Benchmark for Ni15Te12O34Cl10 (P-1)

### Volume
| source | value | notes |
|---|---|---|
| r2SCAN+U | 15.01 Å³/atom | calculated |
| measured | 14.78 Å³/atom | 293 K, diffraction |